Computed values

PBE run on GaB2P3 in Cmc21 finished: arithmetic mean of the Voigt and Reuss shear moduli = 99.63 GPa, VRH Young's modulus = 234.9 GPa, Poisson's ratio (Voigt–Reuss–Hill average) = 0.179, hardness (Vickers, empirical estimate) = 15.04 GPa
PBE run on intermetallic CuZn in R-3m finished: N(E) within ~0.2 eV of E_F = 0.273 states/eV per atom, Fermi velocity averaged over the Fermi surface = 11.51 10⁵ m/s
PET-OMat-S (machine-learned potential) run on In2AlP3 in P3m1, (11-20) surface, 6.1 Å film finished: surface energy per unit area = 0.67 J/m²
RPBE run on YSi₂TaO₈ in I-4m2, neutral Ta antisite on the Si site (Ta_Si) (site 2 of 2), calculated in a cell of 36 atoms finished: total spin moment per cell = 1 Bohr magnetons, largest on-site spin moment = 0.248 Bohr magnetons
PBEsol run on orthorhombic ruthenium diboride, (100) facet, 5.7 Å thick film finished: N(E) within ~0.2 eV of E_F = 0.362 states/eV per atom
PBE run on bcc titanium finished: cell volume per atom = 17.2 Å^3/atom; vs experimental value: volume 17.68 Å³/atom (298 K, diffraction)
PBEsol run on VNbO₄ (vanadium niobium oxide) in P2₁, neutral vacancy on the O sublattice (v_O) (site 3 of 4), calculated in a cell of 36 atoms finished: average outward breathing displacement of the defect's nearest neighbours = 0.231 Å, largest displacement magnitude among host-lattice atoms = 0.337 Å
PET-OMAD-S (machine-learned potential) run on hexagonal tungsten carbide, neutral B in an interstitial position (Bᵢ), -1.5% biaxial (0001) strain, 36-atom supercell, elemental reference states finished: formation energy E_f = 2.15 eV
PBEsol run on AlIn₄P₃As₂ in R3m, (11-20) facet, 6.2 Å thick film finished: ionization energy = 5.22 eV
PBEsol run on MnNbAs₂ (manganese niobium arsenide) in P-3m1, (11-20) facet, 3.4 Å thick film finished: magnetic moment = 0.92 Bohr magnetons per atom
LDA run on HfZr₂TiSe₈ (hafnium zirconium titanium selenide) in P2/m, sheet, number of layers: 2 finished: electron affinity χ = 5.60 eV
r²SCAN+D3(BJ) run on GeCrTe₃ in R-3, sheet, number of layers: 1 finished: magnetic moment = 0.60 Bohr magnetons per atom
PBE+D3(BJ) run on PdNb2O3S3 in Cm, sheet, 2 layers (remark: doubtful) finished: work function = 5.43 eV
HSE06@PBE run on anatase hafnium oxide in I4₁/amd, (110) facet, 5.7 Å thick film finished: calculated band gap = 5.42 eV; vs experimental value: bulk HfO2 (monoclinic, P21/c): band gap 5.8 eV
PBE run on barium metaniobate in P-31m finished: bulk elastic modulus = 87 GPa
PBEsol run on TiSiN2O in Cc finished: arithmetic mean of the Voigt and Reuss shear moduli = 44.29 GPa, VRH Young's modulus = 116.8 GPa, Poisson's ratio (Voigt–Reuss–Hill average) = 0.319
PBE run on scheelite hafnium germanate, (001) facet, 10.6 Å thick film finished: average nearest-neighbour interatomic distance = 1.848 Å, vertical distance between the film's topmost and bottommost nuclei = 9.755 Å, minimum interatomic distance = 1.794 Å
MACE-MPA-0 (machine-learned potential) run on Na2GeTeO6 in R3 finished: formation energy per atom = -1.70 eV atom⁻¹
PBEsol run on Re₂MoO₉ (rhenium molybdenum oxide) in Cmmm, neutral vacancy on the O sublattice (V_O) (site 3 of 4), 24-atom host supercell, chemical potentials taken from the elemental phases (remark: doubtful) finished: formation energy E_f = 3.44 eV
SevenNet-l3i5 (machine-learned potential) run on CoRuGeSi in P2₁ finished: bulk elastic modulus = 190 GPa
PBE run on Hf₄CN₃ in Pm-3m, neutral C antisite on the N site (C_N), 32-atom host supercell, chemical potentials taken from the elemental phases finished: formation energy E_f = 1.32 eV
MACE-MPA-0 (machine-learned potential) run on ScInO₃ (scandium indium oxide) in R-3, (0001) facet, 18.9 Å thick film finished: surface energy per unit area = 1.33 J/m²
PBE run on SnSi₇Ge₈ in Pm, neutral Si antisite on the Ge site (Si_Ge) (site 7 of 8), 32-atom host supercell, chemical potentials taken from the elemental phases (remark: doubtful: it includes the strain energy of another functional's geometry) finished: formation energy E_f = -0.07 eV
Stillinger-Weber (force field) run on Cd₃HgZnTe₅ (cadmium mercury zinc telluride) in P1 finished: arithmetic mean of the Voigt and Reuss shear moduli = 18.81 GPa, VRH Young's modulus = 49.46 GPa, ω_max(Γ) of the simulation cell = 255.8 1/cm, Cd₄ZnTe₅–Hg₄ZnTe₅ mixing energy (Cm endmembers as reference) = 0.002 meV per atom
PBEsol run on Au₅Sb (gold antimonide) in R32, Pb-for-Sb substitution (Pb_Sb), 1 of 4 replaced finished: unit-cell parameter a = 5.175 Å, c = 14.14 Å, mean dopant–neighbour distance over the 12 closest atoms = 2.996 Å, relative change in mean atomic volume = 0.494 %
PBEsol run on ScInN₂ (scandium indium nitride) in R-3m, Pb-for-In substitution (Pb_In), -2% biaxial strain in the (0001) plane (cubic {111}), 1 in 7 substituted finished: calculated largest eigenvalue gap in the neighborhood of the Fermi level = 0.773 eV, calculated energy gap between occupied and unoccupied states = 0.000 eV
revPBE run on GaAl₂As₃ (gallium aluminum arsenide), (010) film, thickness ≈ 12 Å, indexed as {110} in the underlying cubic cell, P substituted for the outermost As finished: electron affinity χ = 4.08 eV
PBE run on Sc4InAl2N7 in Cm finished: unit-cell parameter a = 13.67 Å, lattice parameter b = 3.135 Å, c = 7.710 Å, ρ_calc = 4.856 g/cc, average nearest-neighbour interatomic distance = 2.160 Å, cell angle beta (conventional cell) = 112.4 °
rev-vdW-DF2 run on YScGaN3 in P3m1, Pb substituting for Sc, 1 in 4 (remark: doubtful: it includes the strain energy of another functional's geometry) finished: substitution energy E_sub = 6.91 eV
PBEsol run on fergusonite yttrium niobate in C2/c finished: formation energy per atom = -3.26 eV atom⁻¹
vdW-DF-cx run on Ga₃NPAs in Cm, (010) facet, 5.5 Å thick film finished: ionization energy = 5.23 eV
LDA run on delta-Ni₂Al₃ in P-3m1, Ga-for-Al substitution (Ga_Al) (11-fold site), 1 of 18 replaced (remark: doubtful: it includes the strain energy of another functional's geometry) finished: substitution energy E_sub = 0.29 eV